When Rh3Ru in P4/mmm, no. 123 is calculated with GGA-PBEsol, the electron-phonon resistivity at 300 K is 7 μΩ·cm. When InLaSe2 in P21/m, no. 11 is calculated with HSE12, the theoretical bandgap energy is 1.7 eV. We ran HSE06 on NiYSb in P63/mmc, no. 194 and found that its volume per atom is 21 Å³ per atom. Experimentally, NiYSb (F-43m) has a volume of 20.96 Å³/atom (diffraction). We ran MACE-MPA-0 (machine-learned potential) on TiSrSb in I4/mmm, no. 139 (keeping the SrScSb lattice) and found that its min. optical phonon freq. at Γ (imag. as negative) is 65.01 cm⁻¹. When infinite-layer SrCuO2 in P4/mmm (+2.4% uniaxial strain along [110]) is calculated with LDA, the N(E) within ~0.2 eV of EF is 0.188 states/eV per atom and the average Fermi velocity is 6.507 10⁵ m/s. When SrAsH in P21/m, no. 11 ((010) plane strained biaxially by -0.8%) is calculated with rVV10+SOC, the volume per atom is 22 Å³ per atom. We ran MACE-MPA-0 (machine-learned potential) on Mg6NiPtPd4 in I4/mmm (-0.8% uniaxial strain along [001]) (remark: doubtful: it relaxed to a cell whose proportions differ from the given one's by over 8%) and found that its volume per atom is 16 Å³ per atom. We ran HSE12s on NbVN2 in Imm2 (+1.2% uniaxial strain along [001]) and found that its theoretical bandgap energy is 0.0 eV. When ZnAuCuGeTe4 in I-4, no. 82 is calculated with PET-MAD-S 1.6 (machine-learned potential), the heat of formation is -0.2 eV per atom. When molybdenum phosphide in P-6m2, no. 187 (+2.4% uniaxial strain parallel to [1-100]) is calculated with OFR2, the N(E) within ~0.2 eV of EF is 0.423 states/eV per atom, the average Fermi velocity is 5.768 10⁵ m/s, the elastic strain energy is 6.861 meV/atom and the uniaxial stress (+ tensile, − compressive) is 6.563 GPa. We ran HSE06 on Hf2C in P-31m, no. 162 (keeping the Nb2C lattice) and found that its N(E) within ~0.2 eV of EF is 0.601 states/eV per atom. We ran GGA-PBEsol on AuLaNaAs in F-43m, no. 216 (remark: doubtful) and found that its direction-averaged optical dielectric constant is 39.41, its mean κ_lat (T = 300 K) is 1.071 W/(m·K), its average κL at room temperature (isotopically pure) is 1.071 W/(m·K) and its n_avg (long-wavelength limit, mean over directions) is 6.278. When TeCl3 in Cm, no. 8 (under 6 GPa pressure) is calculated with HSE06+D3, the volume per atom is 24 Å³ per atom. We ran r²SCAN on BiSnCu in F-43m, no. 216 and found that its min. optical phonon freq. at Γ (imag. as negative) is 72.95 cm⁻¹. When CdHg2Zn2S5 in I-4m2 (on the lattice of CdHg2Zn2Se5) is calculated with LDA (remark: doubtful: the gap is so narrow that the bands may be crossed or inverted), the theoretical min. direct gap is 0.034 eV. We ran GGA-PBEsol on LiIrSe2 in R-3m (-1.5% biaxial strain in the (11-20) plane) and found that its elastic strain energy is 2.878 meV/atom and its average in-plane stress (tensile positive) is -1.728 GPa.